| crystal | space group | method | remark | enthalpy of formation [eV/atom] | experiment |
|---|---|---|---|---|---|
| TiTaZnC | R3m, no. 160 | SevenNet-0 (machine-learned potential) | - | -0.59 | - |
| Ti4Mo | P2_1/m, no. 11 | hybrid DFT (HSE06) | doubtful: it includes the strain energy of another functional's geometry | 0.05 | - |
| Ti5CrSi2 | P-4m2 | MACE-MPA-0 (machine-learned potential) | - | -0.47 | - |
| monoclinic copper germanium sulfide | Cc, no. 9 | BEEF-vdW | doubtful: it includes the strain energy of another functional's geometry | -0.36 | formation enthalpy -213.7 kJ/mol (298 K, EMF with Cu4RbCl3I2 solid electrolyte) |